Calculated properties

AlB2-type TaB2 | SCAN | elastic constant C33 436 GPa | elastic constant C44 210 GPa | elastic constant C66 241 GPa
Fe2CoGa (space group F-43m) | PBE | lattice constant a 5.731 Å
CdTbCsSe3 (space group Cmcm) | revPBE+D3 | volume 31 Å³ per atom [measured: volume 31.23 Å³/atom (153 K, diffraction)]
face-centered cubic Rh | rVV10 | longitudinal speed of sound 6.05 km/s | transverse speed of sound 3.47 km/s | Debye temperature 469 K [measured: longitudinal speed of sound 6190 m/s (fcc, 293 K), transverse speed of sound 3470 m/s, Debye temperature 480 K (fcc)]
zinc-blende AlAs (space group F-43m), on the r2SCAN structure | AFQMC (remark: in a supercell of 8 atoms, carried to the infinite crystal by the RPA) | volume 23 Å³ per atom [measured: volume 22.67 Å³/atom (diffraction)]
tolbachite (CuCl2) | PBE+D3 | energy of formation -0.6 eV per atom [measured: formation enthalpy -220.1 kJ/mol (298 K)]
monoclinic Cu2GeS3 (space group Cc) | AM05 | lattice constant a 6.393 Å | lattice constant b 11.142 Å | lattice constant c 6.427 Å | cell angle β 109.12 degrees [measured: a = 5.3 Å (on the paper's own axes)]
stephanite (Ag5SbS4) | SCAN | lattice constant a 7.751 Å | lattice constant b 12.356 Å | lattice constant c 8.820 Å [measured: a = 7.873, b = 12.467, c = 8.583 Å (diffraction, on the paper's own axes)]
PrB6 (space group Pm-3m) | optB88-vdW | energy of formation -0.5 eV per atom
Co3V (space group P63/mmc) | r2SCAN+D4 | net moment 0.5 μB per atom
pyrite-type MnTe2 (space group Pa-3) | rev-vdW-DF2 | energy of formation -0.1 eV per atom [measured: formation enthalpy -30 kcal/mol, or -0.434 eV/atom (298 K)]
rock salt KH | vdW-DF-cx | lattice constant a 5.658 Å [measured: a = 5.708 Å (fcc)]